According to r2SCAN meta-GGA, AgGe<sub>4</sub>P<sub>3</sub> (Amm2) has a calculated band gap of 0.00 eV.
At the G0W0 with spin-orbit coupling level, Tl<sub>2</sub>TeBr<sub>6</sub> (Fm-3m) shows a calculated band gap of 2.91 eV. When Tl2TeBr6 (P4/mnc) is measured, the optical gap is 2.06 eV (optical).
According to r²SCAN+rVV10, Sr<sub>2</sub>Na<sub>2</sub>NF<sub>3</sub> (R-3m) has a calculated band gap of 1.43 eV.
According to HSE06 hybrid DFT, Sn<sub>6</sub>SiO<sub>8</sub> (F-43m) has a calculated band gap of 2.20 eV.
According to HSE06 hybrid DFT, ZrK<sub>2</sub>S<sub>3</sub> (P2<sub>1</sub>/m) has a calculated band gap of 2.36 eV.
At the r²SCAN+rVV10 level, K2AgAuBr6 (P21/c) shows a calculated band gap of 0.37 eV.
At the HSE06 hybrid DFT level, HgBaSe<sub>2</sub> (Pmc2<sub>1</sub>) shows a calculated band gap of 1.57 eV. When HgBaSe2 (Pmc21) is measured, the band gap is 1.56 eV (optical diffuse reflectance spectroscopy).
According to r2SCAN meta-GGA, SnPt<sub>2</sub>Zr<sub>2</sub> (P4<sub>2</sub>/mnm) has a calculated band gap of 0.00 eV.
According to HSE06 hybrid DFT, Lu2WO6 (P2/c) has a calculated band gap of 4.81 eV.
At the GGA-PBE level, WZrO<sub>5</sub> (Cmcm) shows a calculated band gap of 3.17 eV.
According to r²SCAN+rVV10, AlLi<sub>3</sub>S<sub>3</sub> (C2) has a calculated band gap of 4.23 eV.
At the PBE0 level, CrMn<sub>3</sub>O<sub>6</sub> (Ia-3) shows a calculated band gap of 3.64 eV.
According to r²SCANh, ThCo<sub>2</sub>SrO<sub>6</sub> (P1) has a calculated band gap of 1.69 eV.
At the HSE06 hybrid DFT level, Y2(PO4)F3 (P21/m) shows a calculated band gap of 7.53 eV.
According to r²SCAN+U, FeSr<sub>2</sub>O<sub>4</sub> (C2/m) has a calculated band gap of 2.72 eV.
According to r2SCAN meta-GGA, PdCrP (Pnma) has a calculated band gap of 0.00 eV.